First-principles data

Al4 Co1 Ni3 [P4/mmm] by SevenNet-0 (machine-learned potential) → mean atomic volume 12 Å^3/atom
Br1 In2 N1 [R3m], at p = 4 GPa by PBEsol → volume change -10.32 %
orthorhombic LaLuO3, uniaxial strain ∥ [010]: +3% by PBE → unit cell dimension a 5.966 Å, b-axis lattice constant 8.651 Å, unit cell dimension c 5.774 Å, ρ 8.065 g/cm³, average nearest-neighbor distance 2.248 Å, distance from lutetium to the closest atom in its first coordination shell 2.190 Å
Cr1 N2 Ti1 [P4/mmm], (110) in-plane biaxial strain of -2.4% by optB86b-vdW → net magnetic moment μ 0.6 μ_B/atom
sinoite (Si2N2O), uniaxial strain ∥ [100]: +2% by PET-OMat-S (machine-learned potential) → mean atomic volume 12 Å^3/atom; vs experiment: unstrained Si2N2O (Cmc21): volume = 11.76 Å³/atom (diffraction)
Hf1 O9 Sr3 Zr2 [P4/mmm] by PBEsol → E_form -3.4 eV/atom
rutile PtO2 by PBE → electronic DOS in a window of about ±0.2 eV centered on the Fermi energy 0.537 states/eV per atom
Ge1 Ni2 [Pnma], (100) in-plane biaxial strain of -3% by WC → electronic DOS in a window of about ±0.4 eV centered on the Fermi energy 0.432 states/eV per atom, ΔE vs. the undeformed cell 19.68 meV/atom, mean in-plane stress σ_∥ (positive = tensile) -8.307 GPa